Calculated properties

compound  space group  case  method  result  experiment
PtSi2P2  C2/c  -  r2SCAN meta-GGA  mass per unit volume 6.05 g cm⁻³; cohesive energy (E_coh) 4.74 eV/atom  -
LiLuFeH6  F-43m  -  r2SCAN meta-GGA  calculated band gap 2.21 eV  -
SnH2F2  Im-3m  -  r2SCAN+rVV10  E_f -1.28 eV/atom  -
SbSi3Te6  R-3  -  HSE06+D3  mean atomic volume 30.2 Å3/atom  -
Sc3C4  P4/mcc  (110) facet  r2SCAN meta-GGA  surface energy γ 1.52 J m⁻²  -
3R-AlCuO2  -  -  HSE06 hybrid DFT  wavenumber of the most intense infrared band (HSE06) 495 1/cm; integrated molar absorption coefficient of the strongest IR line at the HSE06 level 1637 km/mol per formula unit; HSE06 total integrated infrared absorption intensity per unit volume 63.85 km/mol per Å³; strongest IR line intensity normalized to the sum of all IR intensities, calculated with HSE06 64 %; ω_max(Γ) in HSE06 without LO-TO splitting 773 1/cm  highest zone-centre phonon 767 cm⁻¹ (delafossite, powder, Raman spectroscopy)
monoclinic Lu2O3  -  -  r2SCAN meta-GGA  mean atomic volume 12.8 Å3/atom  Lu2O3 (I213): volume 14.02 Å³/atom (diffraction)
W2MgO7  P21/m  -  r2SCANh  magnetic moment 0.00 Bohr magnetons per atom  -
Ni4NaO8  P63/mmc  -  r2SCAN+U  calculated band gap 0.00 eV  -
RaZrO3  Pm-3m  -  r2SCAN meta-GGA  calculated band gap 3.72 eV  -
Al3Pt6TiSc2  I4/mmm  -  r2SCAN meta-GGA  mean atomic volume 15.8 Å3/atom  -
NiO2  P42/mnm  -  r2SCAN meta-GGA  mean atomic volume 8.7 Å3/atom  -
TlSc4Te7  P-3m1  -  r2SCAN meta-GGA  magnetic moment 0.00 Bohr magnetons per atom  -
ZrSc2S5  C2/m  -  r2SCAN meta-GGA  E_f -2.03 eV/atom  -
stannite Cu2CdSiTe4  I-42m  temperature: 300, bands: hse06, carriers: holes, doping: 19  AMSET without the carriers' screening of phonons (r2SCAN's bands fitted to HSE06's, with spin-orbit coupling)  thermoelectric power from AMSET for 10¹⁹ holes/cm³ at 300 K 262 μV K⁻¹; (S²σ)_max for hole doping (AMSET, T = 300 K) 14.3 μW/(cm K²); doping-optimised p-type AMSET power factor along the most favourable axis at 300 K 14.8 μW/(cm K²); best-to-worst-axis S²σ ratio at 300 K from AMSET, at the hole concentration that maximises the best-axis S²σ 1.1; figure of merit zT at 300 K and optimal hole doping, using an assumed value of κ_l 0.34  -
Mo3AuTe3  P63/m  (10-10) facet  r2SCAN+rVV10  WF 4.47 eV  -
ErScZr2Ru4  P4mm  (001) surface  r2SCAN meta-GGA  surface energy γ 2.16 J m⁻²  -
PtRhMg4  I422  spin-orbit: if heavy  Ziman's formula (on r2SCAN's electron-phonon coupling, with PBEsol's spin-orbit correction)  relative increase in electron-phonon resistivity with temperature at 300 K in r²SCAN (spin-orbit correction included, if any) 0.367 % per K  -
HfMgSe2  P63/mmc  -  r2SCAN+rVV10  mean atomic volume 19.6 Å3/atom  -
Mo3Hg8O13  P2/c  -  r2SCAN+rVV10  lowest zone-center optical phonon frequency 13 1/cm; highest zone-centre vibrational frequency including the LO shift 926 1/cm  -
Ta2Hf2O9  P2/m  -  r2SCAN meta-GGA  B_0 200 GPa  -
C15 V2Zr  Fd-3m  -  r2SCAN meta-GGA  E_f 0.06 eV/atom  -
Ir2MgSc  Fm-3m  -  r2SCAN meta-GGA  B_0 169 GPa  -
lithium niobite (NbLiO2)  -  -  HSE06 hybrid DFT  E_f -2.49 eV/atom  -